DFT results

KBaBi intermetallic [F-43m, No. 216]; AM05 (remark: doubtful); mean electronic relative permittivity: 6.815; long-wavelength refractive index (mean over directions): 2.611
CrIr5 intermetallic [P-62m, No. 189]; r²SCAN; energy of formation: -0.06 eV per atom
Li2HgSiSe4 [I-42m, No. 121]; rev-vdW-DF2; mean electron mass: 0.16 electron masses
HgGa4Sb4Te [R3m, No. 160], uniaxially strained by -1% along [11-20]; r²SCAN; lattice constant a: 4.378 Å; lattice constant c: 54.32 Å; density: 6.084 g/cm³; mean distance to the nearest neighbour: 2.660 Å; shortest distance from Ga to its first shell of neighbours: 2.632 Å; longest distance from Ga to its first shell of neighbours: 2.672 Å
LuCN2F [Cmcm, No. 63]; DFT-LDA; energy of formation: -1.83 eV per atom
BaCoSO [P21/m]; HSEsol; calculated band gap: 3.05 eV [measured: BaCoSO (Cmcm): band gap = 1.3 eV (single crystal, 295 K, optical conductivity from reflectance)]
AlGa3AsSb3 [Pmm2]; PET-OMAD-S (machine-learned potential); volume: 27.0 Å³ per atom
Cs2CdHgSb2 [P-6m2]; mBEEF; energy of formation: -0.52 eV per atom